Calculated properties

formula; symmetry; system; functional; remark; result; measured
CdCO3; R-3c; on the lattice of MgCO3; RPBE; without LO-TO splitting; top zone-centre optical mode 1505 cm⁻¹; -
calcium difluoride; P42/mnm, tetragonal; -; GW (G0W0 from PBE); -; calculated lowest direct bandgap 10.27 eV; CaF2 (Fm-3m): smallest direct gap = 12.1 eV (far-UV reflectance)
scandium(III) phosphate; I-4, tetragonal; -; PBEsol; doubtful; average electron effective mass 5.51 m_0; -
alpha-germanium(II) telluride; -; under biaxial strain of +1.5% in the (0001) plane, other dimensions fixed; PBEsol; -; lowest q = 0 optical phonon frequency ν_opt (minus sign if imaginary) 68.08 cm⁻¹; -
β-NaFeO2-type zinc germanium dinitride; -; -; PBEsol; -; "cell length a 5.447 angstrom; b 6.412 angstrom; unit-cell edge length c 5.189 angstrom; mass density 6.085 g/cm3; average nearest-neighbor distance ⟨d_NN⟩ 1.899 angstrom"; a = 5.467, b = 6.446, c = 5.191 Å (powder XRD, on the paper's own axes)
Ti2Pt2GeSi; R3m, rhombohedral; (11-20) biaxial strain, ε = -1%; PET-MAD-S 1.6+D3(BJ) (machine-learned potential); -; average volume per atom 16.7 Å^3/atom; -
ZrSn3S8; -; free-standing 2D crystal, strained +2.4% along both in-plane axes; rSCAN; -; hole effective mass m_h* harmonically averaged over directions 0.425 m_0; -
Hf2ZrTiS8; P2/m, monoclinic; uniaxial strain ∥ [010]: +1.5%; PBE+D3(BJ); -; "cell length a 8.334 angstrom; b 3.615 angstrom; unit-cell edge length c 8.413 angstrom; mass density 4.944 g/cm3; average nearest-neighbor distance ⟨d_NN⟩ 2.495 angstrom; shortest Zr–X distance (X in the first shell) 2.554 angstrom"; -
Li2Zn2AlSb; R3m, rhombohedral; -; LDA; -; "mass density 4.615 g/cm3; average nearest-neighbor distance ⟨d_NN⟩ 2.619 angstrom; cell length a 4.351 angstrom; unit-cell edge length c 19.32 angstrom; average of the 11 shortest interatomic distances from the Al site 2.788 angstrom"; -
Ga2SeS; -; sheet, +2% biaxial strain in its plane; r2SCAN; -; calculated lowest direct bandgap 2.155 eV; -
TlNbSe2Te2; P-6m2, hexagonal; -; LDA; doubtful: it includes the strain energy of another functional's geometry; E_f -0.11 eV per atom; -
Au3Ag2; P-3m1, trigonal; -; SevenNet-0 (machine-learned potential); without LO-TO splitting; top zone-centre optical mode 158 cm⁻¹; -
CdZnSSe; Pmm2; at 1 GPa; PBEsol; -; hole effective mass m_h* harmonically averaged over directions 0.240 m_0; -
HfTiZr2O8; I-42m; +1.5% uniaxial strain along [001]; r2SCAN; -; average volume per atom 11.1 Å^3/atom; -
RuNi2Al6; P-3m1, trigonal; -; PBE; -; average volume per atom 15.9 Å^3/atom; -
HfW2MoN4; P3m1, trigonal; under +1.5% shear between [1-100] and [11-20]; PBE; -; "DOS within ~0.2 eV of E_F 0.355 states/eV per atom; strain energy per atom 1.304 meV/atom; shear stress τ 2.626 GPa"; -
NbW3C2N2; Pmm2, orthorhombic; -; PET-OMat-S (machine-learned potential); -; E_f -0.41 eV per atom; -
cuprite red copper oxide; -; uniaxial strain ∥ [110]: +3%; MACE-MPA-0 (machine-learned potential); -; average volume per atom 13.2 Å^3/atom; unstrained Cu2O (Pn-3m): volume = 12.96 Å³/atom (diffraction)
Ba2LaTaO6; Pmm2, orthorhombic; at a pressure of 4 GPa; PBEsol; without LO-TO splitting; top zone-centre optical mode 807 cm⁻¹; -
indium(II) sulfide; -; free-standing 2D crystal, uniaxially strained in-plane by +3.2%, normal to a shortest lattice vector, remaining dimensions unchanged; HSE06+D3(BJ)-ATM; -; CBM depth below vacuum 4.34 eV; -
PdNi7; P2/m, monoclinic; (001) biaxial strain, ε = +1.5%; MACE-MPA-0 (machine-learned potential); -; "strain energy per atom 6.365 meV/atom; mean in-plane stress σ_∥ (positive = tensile) 5.656 GPa"; -
Ba2Hf2Se3Te3; P-6m2, hexagonal; -; LDA+SOC; -; calculated electronic band gap 0.00 eV; -
Co2Pd; P-3m1, trigonal; uniaxial strain ∥ [0001]: +0.75%; MEAM (force field); -; average volume per atom 12.5 Å^3/atom; -
TiPBr; -; sheet, -3% uniaxial strain in its plane, at right angles to a shortest lattice vector; optB88-vdW; -; electron work function 5.55 eV; -